{"compound": "Na2LiInBr2Cl4", "space_group": "P1", "method": "HSE06+BSE", "ground-state direct-exciton binding energy [eV]": 1.479, "excitation energy of the lowest-lying bright excitonic state [eV]": 3.458, "n at 589 nm including e–h interaction": 1.898}
{"compound": "GaYN₂", "space_group": "P2/m", "method": "r2SCAN", "average volume per atom [Å³/atom]": 12.2}
{"compound": "HgCuAgGeSe₄", "space_group": "I4̄", "method": "PET-OMAD-S (machine-learned potential)", "lowest Γ-point phonon frequency excluding acoustic modes (imaginary reported as negative) [1/cm]": 28.17, "orientation-averaged phonon thermal conductivity at 300 K [W/m·K]": 0.815, "κ_lat ⊥ c at 300 K [W/m·K]": 0.846, "lattice thermal conductivity κ_L along c at 300 K [W/m·K]": 0.755, "average lattice thermal conductivity of the isotopically pure crystal at 300 K [W/m·K]": 0.819}
{"compound": "potassium hexafluoroiridate(V)", "space_group": "R3̄m", "method": "r2SCAN", "a-axis length [Å]": 7.567, "cell length c [Å]": 7.266, "mass per unit volume [g cm⁻³]": 4.774, "average nearest-neighbor distance [Å]": 2.007}
{"compound": "GeSi₂", "space_group": "I4₁/amd", "system": "(001) plane strained biaxially by +1.6%", "method": "PET-OMat-S (machine-learned potential)", "strain energy E_s [meV/atom]": 4.823, "⟨σ_∥⟩ (tension positive) [GPa]": 2.233}
{"compound": "InB3N3P", "space_group": "R3m", "method": "LDA", "harmonic mean of the directional hole effective masses [m_0]": 0.383}
{"compound": "CdIn2S2Se2", "space_group": "C2", "method": "r2SCAN+D3(BJ)", "effective mass of electrons [m_0]": 0.18}
{"compound": "CuMn₅", "space_group": "Cmmm", "method": "vdW-DF", "remark": "doubtful: the run may have ended in a false, metastable or unconverged electronic or spin state", "magnetic moment per atom [μB/atom]": 0.00}
{"compound": "CO2", "space_group": "R-3m", "system": "at 3 GPa", "method": "rVV10", "lowest Γ-point phonon frequency excluding acoustic modes (imaginary reported as negative) [1/cm]": 209.5}
{"compound": "ZrS2", "space_group": "R-3m", "experiment": "ZrS2 (1T, P-3m1): band gap 1.7 eV", "method": "r2SCAN+D3(BJ)+SOC", "calculated E_gap [eV]": 1.09}
{"compound": "PdNiReSe₆", "space_group": "P312", "system": "with the lattice vectors of MnNiPdSe₆", "method": "r2SCAN+rVV10", "lowest Γ-point phonon frequency excluding acoustic modes (imaginary reported as negative) [1/cm]": -71.46}
{"compound": "GaCoMn₄", "space_group": "C2/m", "method": "PBEsol+DMFT", "largest screened d-shell local moment in the paramagnetic phase [μ_B]": 1.635, "maximum instantaneous local moment of a d shell [μ_B]": 2.517, "quasiparticle mass enhancement": 2.845}